{"compound": "Pb₃SnSe₂Te₂", "space_group": "P4mm", "system": "neutral vacant tellurium site (next to 6 Pb), 32-atom cell, from the pure elements", "method": "DFT-HSE06", "remark": "doubtful: it includes the strain energy of another functional's geometry", "defect formation energy [eV]": 1.93}
{"compound": "trihafnium tetranitride (Hf₃N₄)", "space_group": "R3̄m", "system": "(112̄0) surface plane, 5.1 Å film", "experiment": "bulk Hf3N4 (I-43d): band gap 1.8 eV (at an unstated temperature, by x-ray absorption and emission)", "method": "DFT-r2SCAN", "calculated smallest direct gap [eV]": 0.854}
{"compound": "Zr₂TiVS₈", "space_group": "P3̄m1", "system": "selenium replacing sulfur (site 1 of 4), 1 in 24", "method": "r2SCAN+D3(BJ)", "lattice constant a [Å]": 3.526, "lattice constant c [Å]": 22.94, "mean distance from the doped site to its 3 nearest neighbours [Å]": 2.574, "change in volume per atom [%]": 0.558}
{"compound": "Hf₃RuPd₂", "system": "(110) film, about 9 Å thick", "method": "DFT (LDA)", "work function [eV]": 3.94}
{"compound": "ZrMoS₂Te₂", "space_group": "P3m1", "system": "neutral vacant zirconium site, 24-atom cell, from the pure elements", "method": "DFT-HSE06", "remark": "doubtful: it includes the strain energy of another functional's geometry", "defect formation energy [eV]": 4.37}
{"compound": "Nb2Mo3", "space_group": "C2/m", "system": "(100) surface, 6.5 Å film", "method": "DFT-r2SCAN", "work function [eV]": 3.45}
{"compound": "AlGeP", "space_group": "P3m1", "system": "(112̄0) surface plane, 3.9 Å film", "method": "HSEsol", "ionization energy [eV]": 5.62}
{"compound": "AgP₂VS₆", "system": "magnesium replacing phosphorus in a sheet, 1 in 4", "method": "N12-SX", "remark": "not the ground state", "calculated widest gap near the Fermi level [eV]": 0.776, "calculated gap between filled and empty levels [eV]": 0.776, "net spin moment of the cell [μB]": 3, "largest spin moment on one atom [μB]": 1.802}
{"compound": "Ir₁₃AuRh₂", "space_group": "Cm", "system": "close pair", "method": "DFT-PBEsol", "density of states within about 0.4 eV of the Fermi level [states/eV per atom]": 0.984}
{"compound": "Cd2Hg2SSe3", "space_group": "Pm", "system": "Cl substituting for Se (site 1 of 3), 1 in 12", "method": "DFT-HSE06", "remark": "doubtful: it includes the strain energy of another functional's geometry", "substitution energy [eV]": 0.28}
{"compound": "BaZn₂Al", "space_group": "R3m", "system": "(112̄0) surface plane, 8.7 Å film", "method": "sX-LDA", "work function [eV]": 2.94}
{"compound": "ordered Ba₂.₅Sr₀.₅Mg₂", "space_group": "P4/mmm", "system": "yttrium replacing barium (4-fold site), 1 in 20", "method": "DFT-r2SCAN", "lattice constant a [Å]": 4.362, "lattice constant c [Å]": 23.65, "mean distance from the doped site to its 4 nearest neighbours [Å]": 3.337, "change in volume per atom [%]": -2.365}
{"compound": "CsAgCl2", "space_group": "Cmcm", "system": "(001) surface, 8.3 Å film", "method": "DFT-HSE06", "calculated smallest direct gap [eV]": 4.140}
{"compound": "Sr2OTe", "space_group": "P4/nmm", "system": "Bi substituting for Te, 1 in 8", "method": "EV93", "remark": "doubtful: differences from other cells or methods may come from unequal k-meshes, smearings or other settings", "largest spin moment on one atom [μB]": 0.322}
{"compound": "NiAgAl₃", "space_group": "R3m", "system": "(112̄0) surface plane, 5.7 Å film", "method": "HSE12s", "remark": "doubtful: it includes the strain energy of another functional's geometry", "surface energy [J/m2]": 1.12}
{"compound": "SrBeAsH", "space_group": "P3m1", "method": "SevenNet-0 (machine-learned potential)", "energy of formation [eV/atom]": -0.76}